Computed values

At the DFT-LDA level, tetragonal zirconium oxysulfide ((110) plane strained biaxially by -2.4%) shows a computed minimum vertical band gap of 0.633 eV.
At the DFT-LDA level, Hg2ZnTe3 in Imm2, no. 44 (uniaxial [010] strain of +3%) shows an E_strain of 4.280 meV per atom and a uniaxial normal stress (compression negative) of 1.457 GPa.
According to GGA-PBEsol, RuCo3Si8 in R-3m (at 8 GPa) has a V/N of 13 Å^3/atom.
According to DFT-LDA, La2AuCoSb4 in P-4m2 (-1.5% biaxial strain in the (001) plane) has a density of states within about 0.2 eV of the Fermi energy of 0.648 states/eV per atom, a DOS spin polarization near EF of -45.90 %, a highest spin magnetic moment among all atomic sites of 1.344 μB and an average in-plane normal stress (+ tensile, − compressive) of -1.730 GPa.
According to CHGNet 0.3.0 (machine-learned potential), Fe3AsO7 in R3m has a lowest zone-center optical phonon frequency (negative if imaginary) of -69.09 cm^-1.
At the HSE level, AuAlSSe in Pmm2, no. 25 shows a computed band gap of 0.5 eV.
At the PET-OMat-S (machine-learned potential) level, ScV2N2I in P-6m2, no. 187 shows an enthalpy of formation of -0.8 eV per atom.
According to GGA-PBE, Ti2Ni3C4 in P63/mmc, no. 194 has a unit-cell parameter a of 3.153 angstrom and a unit cell dimension c of 20.61 angstrom.
According to GGA-PBE, ScInN2 in P3m1, no. 156 has a lowest zone-center optical phonon frequency (negative if imaginary) of 120.5 cm^-1, an average high-frequency dielectric constant of 6.951 and a mean long-wavelength refractive index of 2.636.
At the GGA-PBEsol level, MgAl2 in Fd-3m, no. 227 (+1.5% biaxial (001) strain at constant perpendicular cell length) shows a density of states within about 0.2 eV of the Fermi energy of 0.356 states/eV per atom, an E_strain of 3.311 meV per atom and an average in-plane normal stress (+ tensile, − compressive) of 1.972 GPa.
According to PBE+D3(BJ), Ga4TeSeS2 in P3m1, no. 156 (-3.6% biaxial (0001) strain at constant perpendicular cell length) (remark: without LO-TO splitting) has an ω_max(Γ) of 356 cm^-1.
According to vdW-DF-cx, LiSbTe2 in P-3m1, no. 164 (uniaxial [0001] strain of -1%) has an E_strain of 0.440 meV per atom and a uniaxial normal stress (compression negative) of -0.455 GPa.
According to PET-OMat-S (machine-learned potential), SnCd2SeTe2 in P-3m1, no. 164 has a G_Hill of 20.62 GPa, a Hill Young's modulus EH of 53.85 GPa, an elastic stiffness c11 of 72.56 GPa, an elastic stiffness c12 of 32.56 GPa, an elastic stiffness c13 of 33.75 GPa and an elastic stiffness c33 of 70.56 GPa.
According to PET-OMat-S (machine-learned potential), Rb2FCl in Pma2, no. 28 (uniaxial [100] strain of -0.5%) has a V/N of 33 Å^3/atom.
According to GGA-PBE, cobalt aluminide (CoAl) in P63/mmc, no. 194 (treated as non-magnetic) (remark: doubtful: it includes the strain energy of another functional's geometry) has a ΔE vs. the FM-initialized calculation of 17.36 meV per Co atom.
According to GGA-PBEsol, ScAlN2 in P4/mmm has a reciprocal of the direction-averaged inverse hole effective mass of 0.263 mₑ.
At the DFT-LDA level, a freestanding sheet of zirconium monochloride (ZrCl) (biaxial in-plane strain ε = +1.6%) (remark: doubtful) shows a density of states within about 0.2 eV of the Fermi energy of 0.214 states/eV per atom.
At the GGA-PBEsol level, SrCaRu2O6 in I-42m, no. 121 shows a V/N of 12 Å^3/atom.
At the r2SCAN+D3(BJ) level, germanium(IV) bromide (GeBr4) in P-43m, no. 215 ((001) plane strained biaxially by +4.5%) (remark: doubtful) shows a reciprocal of the direction-averaged inverse hole effective mass of 2.512 mₑ.
Measurements on unstrained CuF2 (P21/c) find a volume of 11.57 Å³/atom (diffraction). At the r2SCAN+D3(BJ) level, cupric fluoride (CuF2) in Pbca, no. 61 (uniaxial [100] strain of -0.5%) shows a V/N of 11 Å^3/atom.
At the PET-OMat-S (machine-learned potential) level, a sheet of BiSbS3 (+2.4% biaxial strain in its plane) (remark: without LO-TO splitting) shows an ω_max(Γ) of 246 cm^-1.
At the GGA-PBEsol level, anti-Ruddlesden–Popper Ba4As2O shows a reciprocal of the direction-averaged inverse hole effective mass of 0.249 mₑ.
According to GGA-PBEsol, AgBeN in P21/c has a lowest zone-center optical phonon frequency (negative if imaginary) of 49.82 cm^-1.
According to PBEsol+D3(BJ), AlBNAs in P-6m2, no. 187 has a computed band gap of 0.6 eV.
According to vdW-DF-C09, YAlGa in Cmcm, no. 63 (remark: doubtful: it includes the strain energy of another functional's geometry) has an enthalpy of formation of -0.6 eV per atom.
According to MACE-MPA-0 (machine-learned potential), MgCaAl4O8 in F-43m has a vL (polycrystal) of 8.573 km/s, a S-wave velocity of the polycrystalline material of 4.298 km/s and a Debye temperature from elastic constants of 657.4 K.
According to r²SCAN, Co3SnP4O16 in Pm, no. 6 has a highest spin magnetic moment among all atomic sites of 3.060 μB.
As measured, AlN (F-43m) has an electronic permittivity of 4.2 (zinc blende). According to GGA-PBEsol, cubic aluminum nitride in F-43m, no. 216 has an average high-frequency dielectric constant of 4.638.
According to GGA-PBEsol, CuInF4 in C2/m (-1.6% biaxial strain in the (001) plane) has a strain component in the direction normal to (001) of 0.997 %.
According to DFT-LDA, SnGeSeTe in Pm, no. 6 (remark: doubtful: the gap is so narrow that the bands may be inverted) has a reciprocal of the direction-averaged inverse hole effective mass of 0.263 mₑ.
At the GGA-PBE level, Cd6Hg2MgZnTe10 in Pm, no. 6 ((001) plane strained biaxially by +1%) shows a unit-cell parameter a of 8.132 angstrom, a lattice parameter b of 4.700 angstrom, a unit cell dimension c of 18.99 angstrom, a mass per unit volume of 5.643 g/cm3, a mean distance to the closest neighbouring atom of 2.831 angstrom and a shortest bond length from Te to its first coordination sphere of 2.688 angstrom.
At the GGA-PBEsol level, ScLuO3 in P3m1, no. 156 (remark: without LO-TO splitting) shows an ω_max(Γ) of 549 cm^-1.